DFT results

When Co2FeSi (space group Fm-3m, No. 225) is calculated with PBE, the average Fermi velocity is 2.856 10⁵ m/s and the largest single-site spin moment (m_max) is 2.766 μ_B. In the lab, it shows an ordered moment of 2.6 μB (L2_1 full Heusler, for Fe, 300 K, XMCD at L2).